* Al2Ga5P4As3 (R3m): PET-OMAD-S (machine-learned potential) elastic constant C44 35.66 GPa, Poisson's ratio (Hill average) 0.264, Vickers hardness (empirical estimate) 6.181 GPa, longitudinal speed of sound in a polycrystal 5.523 km/s, transverse speed of sound in a polycrystal 3.126 km/s, elastic Debye temperature 373.5 K
* Ag2AuCo (R3m), fixed PtAuAg2 cell: EAM (force field) (remark: without LO-TO splitting) highest zone-center phonon 200 cm⁻¹
* Cu2TeF6 (R-3): B3PW91 computed smallest direct gap 2.176 eV
* MnSrCs2I2Br4 (I4/mmm): M06-SX largest spin moment on one atom 4.608 μB
* NaHgTe (C2/m): PBEsol (remark: doubtful) mean electronic relative permittivity 9.169, long-wavelength refractive index (mean over directions) 3.028
* Zn2Ag2Sr3P4 (P-3m1): AM05 density of states within about 0.4 eV of the Fermi level 0.090 states/eV per atom
* TiZrSe4 (P-1): HSE06 (remark: doubtful: the cell and its end members may not have kept one structure) energy of mixing from ZrSe2 and TiSe2 in the P21/m structure 27.41 meV/atom
* Tl2MgSe4 (R-3m): r2SCAN+rVV10 (remark: doubtful: it includes the strain energy of another functional's geometry) formation energy -0.6 eV per atom
* PbSrAg4O4 (C2): PBEsol hole mass (harmonic mean over directions) 1.328 m_e, shear modulus (Hill average) 11.64 GPa, Young's modulus (Hill average) 32.09 GPa, highest zone-centre vibration of the computed cell 496.3 cm⁻¹, Poisson's ratio (Hill average) 0.379, longitudinal speed of sound in a polycrystal 2.809 km/s
* AlHf2C (R3m): r2SCAN+SOC density of states within about 0.2 eV of the Fermi level 0.274 states/eV per atom, mean Fermi velocity 5.713 10⁵ m/s
* ScCu2Al3 (P6/mmm): r2SCAN-L volume 16 Å³ per atom
* Al3CuAg2 (P-3m1), fixed Pd2CuAl3 cell: HSE06 density of states within about 0.2 eV of the Fermi level 0.290 states/eV per atom
* Mo2WO8 (P-3m1): LDA density of states within about 0.4 eV of the Fermi level 0.275 states/eV per atom
* NaLi2YP2 (P-3m1): MACE-MPA-0 (machine-learned potential) shear modulus (Hill average) 42.34 GPa, Young's modulus (Hill average) 99.92 GPa, elastic constant C11 129.6 GPa, elastic constant C12 32.32 GPa, elastic constant C13 25.95 GPa, elastic constant C33 66.25 GPa
* CdMgS2 (P3m1), -3% [1-100] uniaxial strain, lateral dimensions fixed: r²SCAN (remark: without LO-TO splitting) highest zone-center phonon 350 cm⁻¹
* PdAg3N (Pm-3m): r²SCAN (remark: doubtful) electron-phonon coupling constant λ 0.058, electrons' mean free path at 300 K 35.45 nm
* Heusler SnRu2Mn: r2SCAN+rVV10 (remark: not the ground state) volume 15 Å³ per atom
* Al2PtRu (P4/mmm): r²SCAN volume 14 Å³ per atom
* CsRbPtH2 (R3m): HSE06 formation energy -0.4 eV per atom
* ScAu5 (P4/mmm), on the lattice of YAu5: MS2 computed band gap 0.0 eV
* SnIn2CdO6 (R-3): TM volume 14 Å³ per atom
* Mg2Sr2SiGe (P4mm), -2.25% axial strain in the [110] direction: SCAN density of states within about 0.2 eV of the Fermi level 0.052 states/eV per atom, energy relative to the unstrained cell 3.703 meV/atom, uniaxial stress, positive in tension -2.064 GPa
* V3Mo2 (R-3m), -2.25% uniaxial strain along [0001]: AM05 volume 14 Å³ per atom
* InAl2RhMg2 (C2/m): r2SCAN+SOC (remark: doubtful: the cell and its end members may not have kept one structure) energy of mixing from Mg2RhAl3 and Mg2RhIn3 in the R-3m structure 24.45 meV/atom
* VCu3S2Te2 (Cmm2): PBEsol (remark: doubtful) static dielectric constant 11
* Co2Mo (Immm): BLYP magnetic moment 0.3 μB per atom
* V3P (Pm-3n): r²SCAN lattice constant a 4.599 Å, density 6.273 g/cm³, mean distance to the nearest neighbour 2.368 Å
* Zn7SeS5Te (Cm): HSE06 density 4.539 g/cm³, mean distance to the nearest neighbour 2.378 Å, lattice constant a 28.14 Å, lattice constant b 3.940 Å, lattice constant c 5.549 Å, β of the conventional cell 101.4 °
* Ti3La4O12 (R-3), (11-20)-plane biaxial strain: +2.4%: r²SCAN volume 13 Å³ per atom; vs experiment: unstrained Ti3La4O12 (R-3): volume = 12.33 Å³/atom (diffraction)
* MoLaN3 (P2_1/m): PET-OMAD-S (machine-learned potential) highest zone-centre vibration of the computed cell 891.8 cm⁻¹
* CuRuNb (P6_3/mmc): HSE06 density of states within about 0.2 eV of the Fermi level 0.494 states/eV per atom
* NbTaK2O6 (Imm2), (010)-plane biaxial strain: -2%: r²SCAN (remark: doubtful: two programs disagree under PBEsol) shortest distance from O to its first shell of neighbours 1.968 Å, longest distance from O to its first shell of neighbours 2.012 Å